BiNaS2 [R-3m] | LDA+U | theoretical smallest direct gap: 1.436 eV; vs observed: BiNaS2 (alloy, Fm-3m): band gap 1.4 eV (nanostructure, optical absorption)
Ge5Si3 [Cm], (010) plane strained biaxially by +2% | LDA (VWN) (remark: doubtful: the gap is so narrow that the bands may be crossed or inverted) | theoretical smallest direct gap: 0.318 eV